- Pb2SrBaTe4 (space group P2/m, #10): PET-MAD-S 1.6 (machine-learned potential) bulk modulus 36 GPa
- BaSi7P10 (space group P1): PET-MAD-S 1.6+D3(BJ) (machine-learned potential) formation energy -0.37 eV/atom
- C20H16Br2 (space group P-1), +1.5% biaxial strain in the (001) plane, other dimensions held: HISS theoretical band gap 4.57 eV
- NaCl (space group R3m, #160), (11-20)-plane biaxial strain: +3%, cell clamped out of plane: DFT (r2SCAN) (remark: doubtful) hole mass (harmonic mean over directions) 2.521 m_e
- Ga2NiLu (space group Cmcm, #63): DFT (r2SCAN) formation energy -0.69 eV/atom
- γ''-Ni3Nb, (001) plane strained biaxially by +1.5%: DFT (r2SCAN) strain normal to the (001) plane -1.615 %
- AlAg3Co4 (space group Cm, #8): EAM (force field) lowest optical phonon at the zone centre (negative if imaginary) 76.06 cm⁻¹
- C6H2B2Cl2Se4 (space group P-1), at 2 GPa: evGW@r²SCAN theoretical band gap 4.96 eV
- As2S2Se (space group R-3m, #166): HSE06+D3(BJ) (remark: doubtful: it includes the strain energy of another functional's geometry) formation energy -0.08 eV/atom
- Mg2PbZnSe4 (space group Pm): DD-r²SCANH onset of strong absorption (10 per μm) 3.104 eV, reflectance at 589 nm 20.33 %, refractive index at 589 nm 2.642, extinction coefficient at 589 nm 0.000, refractive index at 193 nm 2.108, extinction coefficient at 193 nm 1.762
- HfAc2N2Te2 (space group I4/mmm, #139): DFT (PBEsol) lowest optical phonon at the zone centre (negative if imaginary) 25.02 cm⁻¹, onset of strong absorption (10 per μm) 1.734 eV, reflectance at 589 nm 36.19 %, refractive index at 589 nm 3.818, extinction coefficient at 589 nm 0.849, refractive index at 193 nm 1.765
- PdTeO3 (space group P2_1/m, #11), (001) plane strained biaxially by +2%: r²SCAN+rVV10 lattice constant a 3.958 Å, lattice constant b 6.362 Å, lattice constant c 6.245 Å, density 6.082 g/cm³, mean distance to the nearest neighbour 1.929 Å, shortest distance from Te to its first shell of neighbours 1.889 Å
- MnAgNaTe2 (space group Cm, #8), under an applied pressure of 1.5 GPa: OFR2 largest spin moment on one atom 4.229 μB
- Fe6CoMn2Ni3 (space group P4mm): PET-OMat-S (machine-learned potential) lowest optical phonon at the zone centre (negative if imaginary) 54.18 cm⁻¹
- CoPtO2 (space group R-3m, #166), under +1.12% shear between [1-100] and [0001]: hybrid DFT (HSE06) theoretical band gap 0.00 eV [experiment: unstrained CoPtO2 (delafossite 3R, R-3m): band gap = 0 eV (metallic, no gap)]
- CO2 (space group P4_2/mnm, #136): DFT (LDA) lowest optical phonon at the zone centre (negative if imaginary) 112.8 cm⁻¹
- Mg2PbSe2Te (space group P3m1, #156): DFT (r2SCAN) volume 25.2 Å³/atom
- ZnS (space group P6_3mc, #186), under an applied pressure of 2.5 GPa: DFT (r2SCAN) electron effective mass 0.20 m_e [experiment: ZnS (hexagonal (C6v)) at ambient pressure: electron mass = 0.28 m_e (single crystal)]
- Ru6Nb4Ta3 (space group R-3m, #166): PET-OMat-S (machine-learned potential) bulk modulus 223 GPa
- Al4P3Bi (space group I-42m): SOGGA11 bulk modulus 76 GPa
- AgRh3Ir2 (space group P3m1, #156), uniaxial [0001] strain of -1.5%: DFT (r2SCAN) lattice constant a 2.744 Å, lattice constant c 13.28 Å, density 15.36 g/cm³, mean distance to the nearest neighbour 2.663 Å, shortest distance from Rh to its first shell of neighbours 2.641 Å, longest distance from Rh to its first shell of neighbours 2.841 Å
- GaAl3Ag4Te8 (space group Cm, #8), uniaxial [001] strain of -4.5%: DFT (PBEsol) volume 29.7 Å³/atom
- AgCsF4 (space group P4/mmm, #123): DFT (LDA) density of states within about 0.2 eV of the Fermi level 0.196 states/eV per atom
- InTl5Au6Ba2 (space group Pm, #6): DFT (r2SCAN) theoretical band gap 0.00 eV
- C12H12S4 (space group P2_1/c, #14): rVV10 (remark: doubtful: the cell isn't fully relaxed) lowest optical phonon at the zone centre (negative if imaginary) 17.72 cm⁻¹
- Hf2S2TeSe (space group Imm2, #44), keeping the Re2S2TeSe lattice: hybrid DFT (HSE06) density of states within about 0.4 eV of the Fermi level 0.142 states/eV per atom
- Ca2Cs2PAs (space group P4mm, #99): hybrid DFT (HSE06) elastic constant C33 32.68 GPa, elastic constant C44 7.19 GPa, Poisson's ratio (Hill average) 0.269, longitudinal speed of sound in a polycrystal 3.335 km/s, transverse speed of sound in a polycrystal 1.874 km/s, elastic Debye temperature 187.7 K
- YGe2 (space group I4_1/amd, #141), (001) plane strained biaxially by +2%: DFT (r2SCAN) density of states within about 0.2 eV of the Fermi level 0.317 states/eV per atom, energy relative to the unstrained cell 7.787 meV/atom, mean in-plane stress, positive in tension 2.780 GPa
- Cd2Zn3Se3Te2 (space group R3m), at 1.5 GPa: SOGGA volume 25.9 Å³/atom
- Al2PdDy (space group Cmcm, #63): MACE-MPA-0 (machine-learned potential) formation energy -0.80 eV/atom
- C2P2Te3 (space group Pnma, #62): rVV10 formation energy 0.81 eV/atom
- Pt2Cu2Al (space group R-3m): WC density of states within about 0.2 eV of the Fermi level 0.577 states/eV per atom